{"compound": "R8 Ge", "space_group": "R-3", "method": "GGA-PBEsol", "cell length a [angstrom]": 9.862, "cell length c [angstrom]": 5.864, "mass density [g/cm³]": 5.861, "average nearest-neighbor distance ⟨dNN⟩ [angstrom]": 2.484, "experimental value": "Ge (Fd-3m): density 5.36 g/cm³ (298 K)"}
{"compound": "CdGeSb2Te5", "space_group": "P3m1", "system": "biaxially strained by -1.5% in the (0001) plane", "method": "rev-vdW-DF2", "cell length a [angstrom]": 4.256, "cell length c [angstrom]": 17.17, "mass density [g/cm³]": 6.576, "average nearest-neighbor distance ⟨dNN⟩ [angstrom]": 3.002, "shortest Cd nearest-neighbour distance [angstrom]": 3.009, "maximum distance from Cd to its first-shell neighbors [angstrom]": 3.030}
{"compound": "PtCu6", "space_group": "R-3m", "system": "under 2.5 GPa", "method": "r²SCAN", "cell length a [angstrom]": 2.606, "cell length c [angstrom]": 43.24, "mass density [g/cm³]": 11.29, "average nearest-neighbor distance ⟨dNN⟩ [angstrom]": 2.515, "shortest Cu nearest-neighbour distance [angstrom]": 2.497, "maximum distance from Cu to its first-shell neighbors [angstrom]": 2.670}
{"compound": "Ta3NbC4", "space_group": "I4/mmm", "method": "GGA-PBEsol", "cell length a [angstrom]": 4.440, "cell length c [angstrom]": 8.898, "mass density [g/cm³]": 12.95, "average nearest-neighbor distance ⟨dNN⟩ [angstrom]": 2.218, "shortest Nb nearest-neighbour distance [angstrom]": 2.220, "maximum distance from Nb to its first-shell neighbors [angstrom]": 2.236}
{"compound": "In2AlGaO6", "space_group": "R-3", "system": "at 15 GPa", "method": "GGA-PBE", "cell length a [angstrom]": 5.211, "cell length c [angstrom]": 12.77, "mass density [g/cm³]": 7.008, "average nearest-neighbor distance ⟨dNN⟩ [angstrom]": 1.925, "In-site bond length averaged over the 3 nearest neighbours [angstrom]": 2.062}
{"compound": "NbWS4", "space_group": "P-3m1", "method": "rev-vdW-DF2", "cell length a [angstrom]": 3.244, "cell length c [angstrom]": 24.51, "mass density [g/cm³]": 6.021, "average nearest-neighbor distance ⟨dNN⟩ [angstrom]": 2.445}
{"compound": "tetragonal BaTiO3", "space_group": "P4mm", "method": "r²SCAN", "cell length a [angstrom]": 3.973, "cell length c [angstrom]": 4.110, "mass density [g/cm³]": 5.969, "average nearest-neighbor distance ⟨dNN⟩ [angstrom]": 2.085, "maximum distance from O to its first-shell neighbors [angstrom]": 1.993, "experimental value": "a = 3.992, c = 4.038 Å (tetragonal perovskite, 300 K, high-resolution XRD), density 6.02 g/cm³ (perovskite)"}
{"compound": "TiNbCo6", "space_group": "P4/mmm", "system": "biaxially strained by +0.75% in the (001) plane", "method": "r²SCAN", "cell length a [angstrom]": 3.601, "cell length c [angstrom]": 7.077, "mass density [g/cm³]": 8.945, "average nearest-neighbor distance ⟨dNN⟩ [angstrom]": 2.515, "shortest Nb nearest-neighbour distance [angstrom]": 2.542, "maximum distance from Nb to its first-shell neighbors [angstrom]": 2.546}